Simulation summary

Formula	Space group	System	Functional	Remark	Result	expt.
NaH3SO5	Cc	N substituting for O (site 5 of 5), 10% N	PBE0@PBE	doubtful	calculated largest energy gap near the Fermi level 5.271 eV	-
CoNi3Al4	P4/mmm, No. 123	Pt_Ni (next to 8 Al and 6 Ni), biaxial ε∥ = +1.5% on (001), 8.33% Pt	DFT-PBE	-	near-Fermi-level density of states (DOS, window half-width ≈ 0.4 eV) 0.518 states/eV per atom; spin polarization ratio near the Fermi energy -10.32 %; total magnetization of the cell 2.515 μ_B; max. atomic spin moment ms 0.465 μ_B	-
rock-salt ScN	Fm-3m	(001) surface, 13.5 Å film	DFT-r2SCAN	-	valence band maximum below the vacuum level 3.7 eV	-
ordered CuTe0.5Se0.5(11-20) slab	P-6m2, No. 187	film 6.1 angstroms in thickness	DFT-PBE	-	E_vac − EF 5.2 eV	-
HfZr4TaNbN7	Cm, No. 8	-	PET-MAD-S 1.6 (machine-learned potential)	-	enthalpy of formation -1.7 eV per atom	-
CdZnSn2O6	R3, No. 146	neutral Va_Cd, 40 atoms per supercell	PW91	-	total magnetization of the cell 2 μ_B; max. atomic spin moment ms 0.109 μ_B	-
Bi2O2Se	I4/mmm, No. 139	-	DFT (LDA)	-	average volume per atom 18 Å³/atom	volume = 18.49 Å³/atom (diffraction)
InGaSc2O6	Cm	-	SevenNet-0 (machine-learned potential)	-	shear modulus (VRH average) 43.12 GPa; Young's modulus E in the Hill approximation 116.1 GPa; maximum phonon frequency at Γ (simulation cell) 682.7 cm^-1; Poisson's ratio from the Hill-averaged bulk and shear moduli 0.346; polycrystalline P-wave velocity 6.265 km/s; transverse wave speed cT in a polycrystalline solid 3.036 km/s	-
AuCdSb	F-43m	(110) surface, 7.1 Å film	DFT-PBE	-	specific surface energy 0.5 J/m^2	-
LuScGaAlO6	R3	-	SevenNet-0 (machine-learned potential)	doubtful: the cell and its end members may not have kept one structure	excess enthalpy over a mechanical mixture of R3 Lu2GaAlO6 and R3 Sc2GaAlO6 0.912 meV atom⁻¹	-
CaTiO2Te(11-20) slab	P3m1, No. 156	film 5.5 angstroms in thickness	DFT-r2SCAN	doubtful: it includes the strain energy of another functional's geometry	specific surface energy 0.4 J/m^2	-
Pb6ZnSnSe3Te5	Amm2	-	DFT-PBEsol	-	average volume per atom 30 Å³/atom	-
PbFCl-type BaFBr	-	neutral Br_i, 24 atoms per supercell	DFT-PBE	doubtful	total magnetization of the cell 0.333 μ_B; max. atomic spin moment ms 0.148 μ_B	-
NbWS2Se2	Cm	-	PBE+D3(BJ)	-	mean interlayer distance 6.057 angstrom	-
MgFeF4	-	slab model of the (100) surface, thickness ≈ 10 Å, indexed as {110} in the underlying tetragonal cell, Cl substituted for the outermost F	DFT-PBEsol	-	max. atomic spin moment ms 3.461 μ_B	-
TiMoN(100) slab	Imma, No. 74	film 4.1 angstroms in thickness	DFT-r2SCAN	-	specific surface energy 2.1 J/m^2	-
C38-type MnAlGe(001) slab	-	film 11.7 angstroms in thickness	DFT-r2SCAN	doubtful	E_vac − EF 4.7 eV	-
L12 Pt3Cd	-	neutral Va_Cd, 32 atoms per supercell	DFT-r2SCAN	-	near-Fermi-level density of states (DOS, window half-width ≈ 0.4 eV) 0.797 states/eV per atom	-
NbS2	P42/mnm	(001) surface, 8.2 Å film	DFT (LDA)	-	E_vac − EF 5.0 eV	-
InGa2N3(100) slab	Cmc21, No. 36	film 9.9 angstroms in thickness	DFT-PBEsol	-	specific surface energy 1.7 J/m^2	-
ordered AlAs0.4Sb0.6(100) slab	I-4m2, No. 119	film 6.3 angstroms in thickness	DFT-PBEsol	doubtful	E_vac − EF 4.9 eV	-
WMoSi4	Cmme	(110) surface, 5.9 Å film	DFT-PBEsol	-	mean distance to the closest neighbouring atom 2.425 angstrom; extent of the slab's atomic coordinates along the surface normal 5.353 angstrom; minimum interatomic distance 2.334 angstrom	-
BaSr3Cu2O6	C2	-	MACE-MPA-0 (machine-learned potential)	-	enthalpy of formation -2.2 eV per atom	-
rock-salt TaC	Fm-3m	neutral H interstitial, 32-atom cell, Ta-rich	DFT-PBE	-	formation enthalpy 2.0 eV	-